Computed values

When RbHClF in Pmc2_1 is calculated with r2SCAN, the bulk modulus is 15 GPa.

We ran r2SCAN on dilithium peroxide in P-62m and found that its bulk modulus is 82 GPa. Experiment gives Li2O2 (P63/mmc) a bulk modulus of 94.77 GPa (powder, synchrotron XRD in a diamond anvil cell to 57 GPa).

When the scandium titanium aluminum carbide ScTiAl3C4 in P6_3mc is calculated with r2SCAN, the bulk modulus is 187 GPa.

When hexagonal ErInO3 is calculated with r2SCAN, the bulk modulus is 166 GPa.

We ran r2SCAN+rVV10 on wulfenite (lead molybdenum oxide) in I4_1/a and found that its bulk modulus is 80 GPa. As measured, it has a bulk modulus of 67 GPa (scheelite, high-pressure powder x-ray diffraction).

We ran r2SCAN on B2 FeCo in Pm-3m and found that its bulk modulus is 201 GPa. Measurements on FeCo (Pm-3m) find a bulk modulus of 188 GPa (300 K).

We ran r2SCAN+rVV10 on Sr4H4I3Cl in Pmm2 and found that its bulk modulus is 29 GPa.

When the samarium cobalt aluminum oxide Sm2CoAlO6 in P2_1/c is calculated with r2SCAN+U, the bulk modulus is 203 GPa.

When ZnBeSi2O6 in C2 is calculated with r2SCAN, the bulk modulus is 79 GPa.

We ran r2SCAN on L12 PdCu3 and found that its bulk modulus is 169 GPa.

When K3Ta3O6(BO3)2 in P-62m is calculated with r2SCAN, the bulk modulus is 166 GPa.

When the Li-Cu-Al compound LiCuAl5 in P4/mmm is calculated with r2SCAN, the bulk modulus is 82 GPa.

When LiAg3Br4 in P-43m is calculated with r2SCAN+rVV10, the bulk modulus is 30 GPa.

We ran r2SCAN+rVV10 on the calcium zinc nitride Ca2ZnN2 in I4/mmm and found that its bulk modulus is 91 GPa.

We ran r2SCAN on vanadium dioxide fluoride in Cc and found that its bulk modulus is 32 GPa.

When the neodymium tantalum oxide Nd3TaO7 in Cmc2_1 is calculated with r2SCAN, the bulk modulus is 128 GPa.